Computed values

According to DFT-LDA, Mn3AlTe6 [Pm] has a computed band gap of 0.00 eV.

At the r²SCAN+rVV10 level, B2 PdAl shows a computed band gap of 0.00 eV.

According to HSE06 hybrid DFT, Ba$_2$Ru$_2$AsPF$_2$ [Imma] ([100]–[001] shear strain: +1.5%) has a computed band gap of 0.00 eV.

According to r²SCANh, Cu$_2$HgSiS$_4$ [I$\bar{4}$2m] has a computed band gap of 1.40 eV.

According to HSE06 hybrid DFT, VRe [P2$_1$/m] ([010]–[100] shear strain: +3%) has a computed band gap of 0.00 eV.

At the DFT (PBEsol) level, Ni4Ag5 [I4/mmm] shows a computed band gap of 0.00 eV.

According to DFT (PBEsol), Ca$_2$ZrPt$_7$P$_3$ [I$\bar{4}$m2] has a computed band gap of 0.00 eV.

According to HSE06 hybrid DFT, YGaSnSi [P4/mmm] has a computed band gap of 0.00 eV.

At the HISS+SOC level, TiP4 [Cmmm] shows a computed band gap of 0.00 eV.

At the r2SCAN meta-GGA level, K$_2$SrZn$_2$Se$_3$S [P1] (ordered P1 structure with 44% unlike-atom pairs) shows a computed band gap of 2.19 eV.

According to DFT (PBEsol), MoAgCl$_6$ [R$\bar{3}$] (+2% strain applied along the [1$\bar{1}$00] axis) has a computed band gap of 0.00 eV.

At the DSH level, BaSrSbBr [R3m] (on the lattice of BaSrSbI) shows a computed band gap of 2.34 eV.

In the lab, unstrained Se (P3121) shows a band gap of 1.8 eV (0 K). According to HSE06+D3, trigonal Se [P3121] (+2.25% shear strain between [0001] and [1-100]) has a computed band gap of 2.06 eV.

According to HSE06 hybrid DFT, NbCr5Mo6 [Immm] has a computed band gap of 0.00 eV.

Experiment gives KLaS2 (R-3m) a band gap of 3.82 eV (doped, band edge in photoluminescence excitation). According to DSH, KLaS$_2$ [R$\bar{3}$m] has a computed band gap of 4.28 eV.

In experiments on Sn (Fd-3m), the band gap is 0 eV (at an unstated temperature). According to optB86b-vdW, Sn [C2/m] has a computed band gap of 0.00 eV.

In the lab, unstrained SiO2 (phase not stated) shows a band gap of 9.0 eV (indirect). According to sX-LDA, low cristobalite (SiO$_2$) ([001]–[100] shear strain: +4.5%) (remark: doubtful: the cell may not be fully relaxed) has a computed band gap of 7.04 eV.

According to LAK, Ni$_7$CuN$_2$ [P4/mmm] has a computed band gap of 0.00 eV.

At the r2SCAN meta-GGA level, MgAl2Nb6C3 [Cm] (Cm order with 33% unlike pairs) shows a computed band gap of 0.00 eV.

At the DFT (PBEsol) level, Rh$_2$Au [P$\bar{3}$m1] shows a computed band gap of 0.00 eV.

According to HSE06 hybrid DFT, Mg$_4$La$_4$Al$_3$CdIn$_4$ [P$\bar{4}$3m] has a computed band gap of 0.00 eV.

According to HSE06 hybrid DFT, L11 PtCu [R$\bar{3}$m] (-1.5% strain applied along the [11$\bar{2}$0] axis) has a computed band gap of 0.00 eV.

At the r2SCAN meta-GGA level, Sr2MgNbO6 [C2/m] (-3% biaxial strain in the (001) plane) shows a computed band gap of 0.00 eV.

At the DFT (PBEsol) level, Ti$_5$MoCu$_2$ [I4/mmm] shows a computed band gap of 0.00 eV.

According to DFT-LDA, Mg2AuInS4 [I-42m] (+1% biaxial strain in the (001) plane) has a computed band gap of 1.17 eV.

As measured, PbCl2 (Pnma) has a band gap of 4.88 eV (orthorhombic, 298 K). At the HSE06 hybrid DFT level, orthorhombic PbCl$_2$ shows a computed band gap of 4.80 eV.

Experimentally, HfB2 (P6/mmm) has a band gap of 0 eV (a metal, no gap). At the r2SCAN meta-GGA level, AlB2-type HfB2 [P6/mmm] shows a computed band gap of 0.00 eV.

At the rSCAN level, SiTe$_2$ [I$\bar{4}$2d] (under 6 GPa pressure) shows a computed band gap of 0.26 eV.

At the HSE06 hybrid DFT level, Sr$_2$RuFeS$_6$ [C2/m] shows a computed band gap of 0.00 eV.

At the GW (G₀W₀@r²SCAN) level, MoCl6 [P-31m] (at 1 GPa) shows a computed band gap of 2.28 eV.

At the r²SCAN+rVV10 level, Te2Se [P63mc] shows a computed band gap of 0.59 eV.

At the HSE06 hybrid DFT level, ZrPt$_4$S$_7$Se$_3$ [P3m1] (+0.8% equibiaxial strain in (0001)) shows a computed band gap of 0.19 eV.